Calculated properties

| formula | symmetry | system | experimental value | method | remark | result |
|---|---|---|---|---|---|---|
| Ac<sub>2</sub>Lu<sub>2</sub>Te<sub>3</sub>S<sub>3</sub> | Cm | - | - | DFT (r2SCAN) | - | energy of formation -2.08 eV per atom |
| MgW2Si2 | P4/mbm | - | - | DFT (PBEsol) | - | shear modulus (Hill average) 107.8 GPa; Young's modulus (Hill average) 272.5 GPa; elastic constant C11 292.4 GPa; elastic constant C12 95.79 GPa; elastic constant C13 159.1 GPa; elastic constant C33 350.0 GPa |
| TiWAl | I4mm | - | - | r2SCAN+SOC | - | volume 15.8 Å³ per atom |
| Mg<sub>4</sub>Rh<sub>3</sub>Ir | R-3m | - | - | DFT (r2SCAN) | - | energy of formation -0.42 eV per atom |
| MgGa2SnN4 | Pmm2 | - | - | r2SCAN+D3(BJ) | - | mean electron mass 0.14 electron masses |
| Ga<sub>4</sub>Al<sub>3</sub>NP<sub>6</sub> | R3m | - | - | r2SCAN+D3(BJ) | - | hole mass (harmonic mean over directions) 0.307 m_e |
| Ni<sub>3</sub>Ge | I4/mmm | - | - | DFT (PBEsol) | - | density of states within about 0.2 eV of the Fermi level 0.673 states/eV per atom; mean Fermi velocity 3.604 10⁵ m/s; Drude plasma energy (mean over directions) 5.198 eV; Drude plasma energy (in the basal plane) 4.431 eV; Drude plasma energy (along c) 6.463 eV; resistivity times mean free path, ρλ (mean over directions) 8.557 10⁻¹⁶ Ω m² |
| BaPb<sub>2</sub>SnTe<sub>4</sub> | P2/m | - | - | hybrid DFT (HSE06) | - | calculated smallest direct gap 1.105 eV |
| CaZnO<sub>2</sub> | Cmcm | - | - | hybrid DFT (HSE06) | - | calculated smallest direct gap 3.916 eV |
| CoPdNi<sub>4</sub> | P3m1 | - | - | DFT (r2SCAN) | - | volume 11.4 Å³ per atom |
| L12 TaRh3 | Pm-3m | -1.2% uniaxial strain along [110] | - | r2SCAN+SOC | - | density of states within about 0.2 eV of the Fermi level 0.482 states/eV per atom; mean Fermi velocity 5.594 10⁵ m/s; energy relative to the unstrained cell 3.004 meV/atom; uniaxial stress, positive in tension -5.630 GPa |
| IrRu | C2/m | - | - | RPA@r2SCAN | - | energy of formation -0.05 eV per atom |
| Sr8N4Se | F-43m | - | - | DFT (PBEsol) | - | highest zone-centre vibration of the computed cell 407.1 cm⁻¹; Poisson's ratio (Hill average) 0.420 |
| Sn<sub>4</sub>TiS<sub>4</sub>Se<sub>6</sub> | P3m1 | - | - | DFT-LDA | doubtful: the gap is so narrow that the bands may be crossed or inverted | calculated smallest direct gap 0.278 eV |
| Pd<sub>3</sub>Cu | I4/mmm | - | - | hybrid DFT (HSE06) | - | lowest optical phonon at the zone centre (negative if imaginary) 131.8 cm⁻¹ |
| LaAg2Ga2 | I4/mmm | - | - | hybrid DFT (HSE06) | without LO-TO splitting | top optical phonon 220 cm⁻¹ |
| HgPb<sub>3</sub>Se<sub>4</sub> | P-43m | - | - | r2SCAN+rVV10+SOC | - | volume 36.4 Å³ per atom |
| ZnAu<sub>2</sub>Al | Cm | - | - | DFT (r2SCAN) | - | volume 16.1 Å³ per atom |
| Hf<sub>2</sub>RuAl<sub>3</sub> | R-3m | - | - | N12 | - | lowest optical phonon at the zone centre (negative if imaginary) 69.11 cm⁻¹ |
| AlGaNP | P1 | - | - | DFT (r2SCAN) | doubtful: it includes the strain energy of another functional's geometry | energy of formation -0.56 eV per atom |
| Ti<sub>2</sub>ZrVGe<sub>2</sub> | P-4m2 | (001) plane strained biaxially by -1.5%, remaining dimensions unchanged | - | HSEsol | - | lowest optical phonon at the zone centre (negative if imaginary) 120.5 cm⁻¹ |
| Zn<sub>2</sub>Si<sub>2</sub>As<sub>3</sub>P | C2 | - | - | r2SCAN50 | doubtful: it includes the strain energy of another functional's geometry | energy of mixing from ZnSiP2 and ZnSiAs2 in the I-42d structure 3.519 meV/atom |
| Sc<sub>4</sub>Se<sub>3</sub>STe<sub>2</sub> | C2 | (010) plane strained biaxially by +2%, remaining dimensions unchanged | - | DFT (r2SCAN) | - | lowest optical phonon at the zone centre (negative if imaginary) 33.71 cm⁻¹; mean electronic relative permittivity 9.013; long-wavelength refractive index (mean over directions) 3.002 |
| Zr2B | R-3m | - | - | DFT (PBEsol) | - | density of states within about 0.2 eV of the Fermi level 0.599 states/eV per atom |
| Co<sub>4</sub>Ni<sub>2</sub>Al<sub>3</sub>In<sub>3</sub> | I4/mmm | - | - | PBEsol+SOC | doubtful: it includes the strain energy of another functional's geometry | energy of mixing from Co2NiAl3 and Co2NiIn3 in the P4/mmm structure 77.79 meV/atom |
| SrSiN<sub>2</sub> | I-42d | - | - | DFT (r2SCAN) | - | density 4.543 g/cm³; mean distance to the nearest neighbour 1.968 Å; lattice constant a 5.416 Å; lattice constant c 7.164 Å; mean distance from Si to its 4 nearest neighbours 1.754 Å |
| AcZn2PAs4 | I-42m | - | - | PET-OMat-S (machine-learned potential) | - | elastic constant C11 78.46 GPa; elastic constant C12 79.30 GPa; elastic constant C13 40.71 GPa; elastic constant C33 54.73 GPa; elastic constant C44 27.23 GPa; highest zone-centre vibration of the computed cell 377.6 cm⁻¹ |
| VCu<sub>2</sub> | Immm | - | - | MACE-MPA-0 (machine-learned potential) | - | bulk modulus 150 GPa |
| HfZrSn<sub>2</sub>Se<sub>4</sub>Te<sub>4</sub> | C2/m | - | - | r2SCAN+D3(BJ) | - | density of states within about 0.4 eV of the Fermi level 0.165 states/eV per atom; highest zone-centre vibration of the computed cell 244.6 cm⁻¹; energy of mixing from HfSnSe2Te2 and ZrSnSe2Te2 in the P-3m1 structure 0.159 meV/atom |
| NbV2Zn3 | C2/m | on the lattice of NbV2Al3 | - | DFT (r2SCAN) | - | density of states within about 0.2 eV of the Fermi level 0.718 states/eV per atom |
| AlN | P42/mnm | at 6 GPa | AlN (P63mc) at ambient pressure: volume 10.43 Å³/atom (diffraction) | MEAM (force field) | doubtful: it relaxed to a cell whose proportions differ from the given one's by over 8% | volume 10.5 Å³ per atom |
| LiLu<sub>2</sub>O<sub>3</sub>H | Immm | - | - | WC | - | mean electron mass 0.40 electron masses |